Simulation summary

- RbK₂PtO₄ (space group I4̄m2): r2SCAN O 2p PDOS per atom integrated over occupied states 4.9, normalized first moment of the occupied O 2p projected density of states about the VBM -2.32 eV
- YCo4As2 (space group P42/mnm): r2SCAN E_f -0.5 eV atom⁻¹
- La₆InSi₂ (space group Immm): r2SCAN In 5p PDOS per atom integrated over occupied states 2.3, occupied In 5p band center relative to the Fermi level -1.14 eV, Si 3p PDOS per atom integrated over occupied states 2.8, occupied Si 3p band center relative to the Fermi level -2.14 eV
- KLuGe2O6 (space group C2/c): r2SCAN m*_DOS (electrons) 0.44 m0, N_c at 300 K 7.4e+18 cm^-3, ΔE to next CB 1.63 eV, effective hole mass 3.7 m0, hole density-of-states effective mass 3.3 m0, hole effective density of states (Nv) at 300 K 1.5e+20 cm^-3
- Zr₈Ge₂C₃N₃ (space group P3̄m1): r2SCAN real part of the relative permittivity at 633 nm -4.5, imaginary part of the dielectric function at 633 nm 22
- Ba3Rh4In4 (space group I-43m): r2SCAN optical reflectivity R at 450 nm 48 %, optical reflectivity R at 550 nm 42 %, optical reflectivity R at 633 nm 48 %, optical reflectivity R at 650 nm 51 %
- Sr₉Bi₃N₂ (space group P3̄m1): r2SCAN+rVV10 K_0 36 GPa
- Cs₂LiBiF₆ (space group Fm3̄m): r2SCAN avg. Bader vol. (Cs) 31.2 Å^3, avg. Bader vol. (Li) 3.5 Å^3, avg. Bader vol. (Bi) 16.7 Å^3, avg. Bader vol. (F) 15.6 Å^3
- VOF₃ (space group Pca2₁): r2SCAN+rVV10 V/N 14 Å3/atom; vs experiment: VOF3 (P21/c): volume = 13.02 Å³/atom (183 K, diffraction)
- Hf₈RhPd₃ (space group P4/mmm): r2SCAN free-carrier plasma frequency 4.10 eV, rms Fermi velocity ⟨v_F²⟩^(1/2) 4.33 ×10⁵ m/s, interconnect figure of merit ρλ 13.5 ×10⁻¹⁶ Ω m², lowest plasma frequency ω_p 2.95 eV, plasma frequency along the direction where it is highest 4.56 eV, resistivity × MFP along the best axis 11.2 ×10⁻¹⁶ Ω m²
- CeTa2VO8 (space group C2/m): r2SCAN+U net magnetic moment μ 0.2 μ_B/atom
- C₁₃H₄O₂S₅ (space group P1̄): r2SCAN+rVV10 E above hull 307 meV/atom, atomization energy per atom 5.40 eV atom⁻¹, crystallographic density D_x 1.88 g/cm³
- CaAgAuSi₂ (space group I4̄m2): r2SCAN interband contribution to ε_2 at 0.5 eV 22, interband contribution to ε_2 at 0.75 eV 18, interband contribution to ε_2 at 1 eV 21, interband contribution to ε_2 at 1.25 eV 12, interband contribution to ε_2 at 1.5 eV 11, interband contribution to ε_2 at 2 eV 6.8
- CaGa2GeO6 (space group C2/c): r2SCAN E_f -2.3 eV atom⁻¹
- C₆H₁₄Cl₂FeNO₅ (space group P1̄): r2SCAN+rVV10 avg. Bader charge (N) -1.10 e, avg. Bader charge (H) 0.18 e, avg. Bader charge (Fe) 1.77 e, avg. Bader charge (C) 0.71 e, avg. Bader charge (O) -1.23 e, avg. Bader charge (Cl) -0.61 e
- Cs2NaRuF6 (space group Fm-3m): HSE06 computed lowest direct bandgap 2.72 eV